Calculated properties

Calculations on WZrSi2 (Imm2) with SevenNet-l3i5 (machine-learned potential) yield a volume of 16.7 Å3/atom. With DFT (LDA), we obtain for Mg3SSe2 (Immm) a volume of 18.7 Å3/atom. With rVV10, we obtain for GeIn2Te4 (R-3m) a volume of 31.4 Å3/atom. Calculations on half-Heusler ZrPdGe (F-43m) with DFT (LDA) yield a volume of 18.4 Å3/atom. When unstrained CdSe (P63mc) is measured, the volume is 28.05 Å³/atom (diffraction). Calculations on sphalerite-type cadmium selenide (+1.5% biaxial strain in the (111) plane) with DFT (r2SCAN) yield a volume of 29.4 Å3/atom. Calculations on Ir6Cd3AlGa2 (Cmmm) with DFT (PBEsol) yield a volume of 14.9 Å3/atom. Calculations on MnAsSe4 (P-1) with rVV10 yield a volume of 22.8 Å3/atom. With r2SCAN+SOC, we obtain for CdSnAsSb (I212121) a volume of 31.6 Å3/atom. With SevenNet-l3i5 (machine-learned potential), we obtain for Ti2InS (R3m) a volume of 17.7 Å3/atom. With DFT (PBEsol), we obtain for Ca2SbBr (R-3m) a volume of 30.8 Å3/atom. Experimentally, unstrained SiO2 (P42/mnm) has a volume of 7.77 Å³/atom (300 K, diffraction). With BKS (force field), we obtain for stishovite (SiO2) (P42/mnm) (-2% uniaxial strain along [100]) a volume of 7.6 Å3/atom. Calculations on Ga5N3P2 (R3m) with DFT (PBEsol) yield a volume of 14.6 Å3/atom.